DFT results

* HfTi4N5 (Immm), at 16 GPa: PBE volume 9.6 Å³/atom
* nevskite (bismuth monoselenide) (P-3m1, no. 164): GFN1-xTB (tight binding) volume 26.7 Å³/atom; vs experimental value: BiSe (Fm-3m): volume = 26.87 Å³/atom (diffraction)
* hexagonal LaPd5 (P6/mmm, no. 191), +3% equibiaxial strain in (0001): WC volume 18.7 Å³/atom; vs experimental value: unstrained LaPd5 (P6/mmm): volume = 17.97 Å³/atom (diffraction)
* 3R-MoTe2 (R3m): LDA volume 24.2 Å³/atom; vs experimental value: MoTe2 (P63/mmc): volume = 24.96 Å³/atom (diffraction)
* orthorhombic AlMo2Ni (Pmm2, no. 25), at 8 GPa: EAM (force field) volume 14.6 Å³/atom
* cubic SrHfO3 (Pm-3m): PBE volume 14.4 Å³/atom
* hexagonal GePd6Si2 (P-6, no. 174), -1.5% equibiaxial strain in (0001): PBEsol volume 14.3 Å³/atom
* Cd6HgTe7 (R3m): PET-OMat-S (machine-learned potential) volume 36.5 Å³/atom
* tetragonal InN4Sc2Y (I4/mmm, no. 139), uniaxial [110] strain of -1.6%: SevenNet-0 (machine-learned potential) volume 12.7 Å³/atom
* Ag9InSnSb (P4mm): PBE volume 19.4 Å³/atom
* triclinic GeN4Si2 (P1, no. 1), uniaxial [010] strain of +1%: GFN1-xTB (tight binding) volume 11.9 Å³/atom
* orthorhombic Mn3TaZn4 (Cmmm, no. 65), -1.5% equibiaxial strain in (100): PBEsol volume 13.4 Å³/atom
* cubic CoCu3 (Fm-3m, no. 225): r²SCAN volume 11.6 Å³/atom
* Mo2SSe3 (Imm2), +2% biaxial strain in the (010) plane: LDA volume 19.6 Å³/atom
* tetragonal Ba2O6PbZr (I4/m, no. 87), +0.8% equibiaxial strain in (001): PBEsol volume 15.2 Å³/atom
* 8H-silicon carbide (P63mc, no. 186), -1.5% equibiaxial strain in (0001): PBE volume 10.3 Å³/atom; vs experimental value: unstrained SiC (8-layer polytype, P63mc): volume = 10.34 Å³/atom (diffraction)
* orthorhombic Ge2MoNbSi2 (F222, no. 22): LDA volume 14.4 Å³/atom
* AuIn2 (P-3m1): PBE volume 24.3 Å³/atom; vs experimental value: AuIn2 (Fm-3m): volume = 22.91 Å³/atom (diffraction)
* monoclinic Ge2O5W (C2/m, no. 12): PET-MAD-S 1.6 (machine-learned potential) volume 15.2 Å³/atom
* cuprite-type silver(I) oxide: PBEsol volume 17.5 Å³/atom; vs experimental value: volume = 17.50 Å³/atom (diffraction)
* monoclinic Hf2SSe2Te (Cm, no. 8), uniaxial [001] strain of +1.2%: PBE+D3(BJ) volume 25.2 Å³/atom
* trigonal Se8Sn3Ti (P-3m1, no. 164): PBE+D3(BJ) volume 24.4 Å³/atom
* cuprite (copper(I) oxide), at 9 GPa: PBEsol volume 11.9 Å³/atom; vs experimental value: Cu2O (Pn-3m) at ambient pressure: volume = 12.96 Å³/atom (diffraction)
* D019 GaTi3, uniaxial [11-20] strain of -1.5%: r2SCAN+rVV10 volume 15.9 Å³/atom; vs experimental value: unstrained GaTi3 (P63/mmc): volume = 16.54 Å³/atom (diffraction)